## hexagonal Sn₃Ge₃P₇N (P6̄)
DFT (PBEsol) results
remark: doubtful
formation energy: 0.11 eV/atom

## orthorhombic Hf₂W₃Ti₃Si₈ (Pmm2)
DFT (PBE) results
formation energy: -0.31 eV/atom

## HfWCN (P3m1)
DFT (PBE) results
remark: doubtful: it includes the strain energy of another functional's geometry
formation energy: -0.59 eV/atom

## beta-Si₃N₄
r2SCAN+D3(BJ) results
formation energy: -1.34 eV/atom
measured: formation enthalpy -828 kJ/mol (powder, 298.15 K, fluorine combustion calorimetry)

## Al5GaN6 (P31m)
WC results
formation energy: -1.50 eV/atom

## B6P5N (Cm)
DFT-LDA results
remark: doubtful: it includes the strain energy of another functional's geometry
formation energy: -0.44 eV/atom

## Ni3Cu3Al2 (R-3m)
r2SCAN+rVV10 results
remark: doubtful: it includes the strain energy of another functional's geometry
formation energy: -0.26 eV/atom

## trigonal ordered PtS₀.₅TeSe₀.₅ (P3m1)
SevenNet-0 (machine-learned potential) results
remark: doubtful: it includes the strain energy of another functional's geometry
formation energy: -0.29 eV/atom